Simulation summary

| Formula | Symmetry | Case | Theory | Remark | Result | observed |
|---|---|---|---|---|---|---|
| Ge1 Mg2 O6 Sn1 | R3 | - | evGW@r²SCAN | - | calculated direct band gap 6.537 eV | - |
| Ga2 P1 Sb1 | Pmc21 | - | DFT-HSE06 | - | average volume per atom 24.3 Å3/atom | - |
| Lu1 O6 Sc3 | P3m1 | - | MACE-MPA-0 (machine-learned potential) | - | average volume per atom 11.6 Å3/atom | - |
| Pd6 Pt2 Zr1 | Immm | - | EAM (force field) | - | bulk elastic modulus 199 GPa | - |
| Cu3 Hg2 S3 Te2 | R3m | - | DFT-PBEsol | - | N(E) within ~0.2 eV of EF 0.582 states/eV per atom | - |
| Al1 Pd9 Sn2 | P-3m1 | - | DFT-PBEsol | - | longitudinal wave velocity of the polycrystalline aggregate 4.855 km/s; polycrystalline shear wave velocity 2.297 km/s; θD from elastic constants 310.4 K | - |
| Cu1 Ge2 La2 Pd1 | P-6m2 | under uniaxial strain of +1.6% in the [1-100] direction | r²SCAN+SOC | - | N(E) within ~0.2 eV of EF 0.536 states/eV per atom; strain energy 2.032 meV/atom; uniaxial stress σ (positive in tension) 1.730 GPa | - |
| RhNi2Al3 | P-3m1 | - | DFT-HSE06 | - | average volume per atom 12.3 Å3/atom | - |
| Y2ScPt6Pd3 | C2/m | -0.75% biaxial strain in the (010) plane | DFT (LDA) | - | N(E) within ~0.4 eV of EF 0.692 states/eV per atom | - |
| MgBeGe2As4 | I-4 | - | DFT-r2SCAN | - | average volume per atom 22.2 Å3/atom | - |
| Al1 Pt1 S2 | R-3m | - | DFT-HSE06 | doubtful: it includes the strain energy of another functional's geometry | formation enthalpy -0.67 eV/atom | - |
| As2 Ca1 P2 Pd2 | Immm | - | DFT-HSE06 | - | average volume per atom 20.7 Å3/atom | - |
| Cd1 Mg2 Te4 Zn1 | P-4m2 | - | DFT-HSE06 | - | calculated direct band gap 2.390 eV | - |
| Heusler ZrCu2In | - | - | DFT-r2SCAN | - | ρ 8.496 g cm⁻³; average nearest-neighbor distance ⟨dNN⟩ 2.765 Å; lattice constant a 6.386 Å; mean bond length between the In site and its 8 nearest neighbours 2.765 Å | a = 6.37 Å (diffraction) |
| Fe5SiAs | P4/mmm | -3% biaxial strain in the (001) plane | DFT-PBEsol | - | lattice constant a 3.593 Å; cell length c 6.441 Å; ρ 7.635 g cm⁻³; average nearest-neighbor distance ⟨dNN⟩ 2.397 Å; shortest Si nearest-neighbour distance 2.450 Å; longest Si–neighbour distance in the first coordination sphere 2.540 Å | - |
| InGa4Al2As7 | R3m | - | DFT-PBEsol | doubtful | 300 K lattice thermal conductivity (LTC) transverse to the c axis 20.24 W/(m K); c-axis lattice thermal conductivity at room temperature 11.23 W/(m K) | - |
| SrLaPt2Zn2 | P-3m1 | - | DFT-HSE06 | - | lowest Γ-point phonon frequency excluding acoustic modes (imaginary reported as negative) 54.04 cm^-1 | - |
| Al3 Sc1 | R-3m | - | DFT-HSE06 | - | N(E) within ~0.4 eV of EF 0.285 states/eV per atom | - |
| Cl1 Mg1 P1 Sr1 | P3m1 | - | DFT-PBEsol | - | direction-averaged n(0) 2.292; refractive index difference ne − no -0.315 | - |
| RhAgCu4 | P4/mmm | - | DFT-HSE06 | - | average volume per atom 13.2 Å3/atom | - |
| Ag2 O6 P1 V1 | C2/m | -2% equibiaxial strain in (010) | DFT-PBEsol | - | calculated E_gap 1.37 eV | - |
| Al3 Ca2 In1 O8 | Pm | - | DFT-PBEsol | - | εs 12.2 | - |
| Ga1 Hf1 Ir1 Mg1 | F-43m | - | vdW-DF2 | - | average volume per atom 18.1 Å3/atom | - |
| Sn1 Y1 Zr1 | P4/nmm | - | DFT-r2SCAN | - | lowest Γ-point phonon frequency excluding acoustic modes (imaginary reported as negative) 81.87 cm^-1 | - |